{"formula": "wurtzite BN", "xc": "PBE", "calculated band-gap energy [eV]": 5.22, "measured": "BN (hexagonal, P63/mmc): band gap 5.8 eV (298 K)"}
{"formula": "SiO2(0 1 0) slab", "sg": "Cc", "case": "film thickness 4.4 Å", "xc": "PBE+D3(BJ)", "calculated band-gap energy [eV]": 5.28, "measured": "bulk SiO2 (amorphous, fused silica): band gap 8.7 eV"}
{"formula": "GeSi5", "sg": "Imm2", "xc": "PBEsol", "calculated band-gap energy [eV]": 0.45}
{"formula": "diaspore (HAlO2)", "sg": "Pnma", "case": "(010) surface, 4.3 Å film", "xc": "HSE06@PBE", "calculated band-gap energy [eV]": 5.75}
{"formula": "CuPt-ordered GaAlAs2(11-20) slab", "case": "film thickness 8.1 Å", "xc": "HSE06@PBE", "calculated band-gap energy [eV]": 1.74}
{"formula": "PtS2", "sg": "P-3m1", "case": "free-standing 2D crystal, 3L", "xc": "HSE03", "calculated band-gap energy [eV]": 0.94, "measured": "PtS2 (P-3m1): optical gap 1.6 eV (nanostructure, 1 layer)"}
{"formula": "Al2In2GaAs2Sb3", "sg": "Pm", "xc": "WC", "calculated band-gap energy [eV]": 0.00}
{"formula": "TaCu", "sg": "R-3m", "xc": "RPBE", "calculated band-gap energy [eV]": 0.00}
{"formula": "Ti4Nb2C3N3", "sg": "Pm", "xc": "PBEsol", "calculated band-gap energy [eV]": 0.00}
{"formula": "Cs4PbCl6", "sg": "R-3c", "xc": "HSE06@PBE", "calculated band-gap energy [eV]": 5.27, "measured": "optical gap 4.37 eV (optical absorption)"}
{"formula": "Cu2Al3(1 0 1) slab", "sg": "I4/mmm", "case": "film thickness 10.9 Å", "xc": "PBEsol", "calculated band-gap energy [eV]": 0.00}
{"formula": "NiCu", "case": "(11-20) film, about 7 Å thick ({110} on the underlying cubic axes), with Ru for the outermost Cu", "xc": "PBEsol", "calculated band-gap energy [eV]": 0.00}
{"formula": "RbKW2O6", "sg": "Fm-3m", "xc": "r2SCAN", "calculated band-gap energy [eV]": 0.00}
{"formula": "BeFeNiSi", "sg": "F-43m", "case": "(110) surface, 3.8 Å film", "xc": "PBE", "remark": "doubtful", "calculated band-gap energy [eV]": 0.00}
{"formula": "W2MoGe6", "sg": "C222", "xc": "HSEsol", "calculated band-gap energy [eV]": 0.00}
{"formula": "alpha-PbO2-type SnO2(0 0 1) slab", "case": "film thickness 7.9 Å", "xc": "HSE06@PBE", "calculated band-gap energy [eV]": 2.11, "measured": "SnO2 (Pbcn): band gap 3.74 eV (film, optical transmission)"}
{"formula": "3C-SiC(1 1 0) slab", "sg": "F-43m", "case": "10.8 Å thick hydrogen-passivated film", "xc": "r2SCAN", "calculated band-gap energy [eV]": 2.21, "measured": "bulk SiC (3C, F-43m): band gap 2.2 eV (298 K)"}
{"formula": "ScVAlAs(1 0 0) slab", "sg": "Pmn21", "case": "film thickness 3.7 Å", "xc": "BLYP", "calculated band-gap energy [eV]": 0.00}
{"formula": "Ga3Al2NP4(11-20) slab", "sg": "R3m", "case": "film thickness 7.5 Å", "xc": "PBE", "calculated band-gap energy [eV]": 1.52}
{"formula": "Mg2OsH6", "sg": "Fm-3m", "case": "(111) surface, 3.8 Å film", "xc": "HSE06@PBE", "calculated band-gap energy [eV]": 5.06}
{"formula": "Ba4In2S5Te2(1 0 0) slab", "sg": "P4/mbm", "case": "film thickness 8.5 Å", "xc": "PBE0@PBE", "calculated band-gap energy [eV]": 3.66}
{"formula": "MgCdS2(11-20) slab", "sg": "P3m1", "case": "film thickness 8.1 Å", "xc": "HSE06@PBE", "calculated band-gap energy [eV]": 3.60}
{"formula": "MnNiAl2", "sg": "P4/mmm", "case": "(110) surface, 5.9 Å film", "xc": "r2SCAN", "calculated band-gap energy [eV]": 0.00}
{"formula": "Al8AsPSb6", "sg": "Amm2", "xc": "HSE06@PBE", "calculated band-gap energy [eV]": 1.32}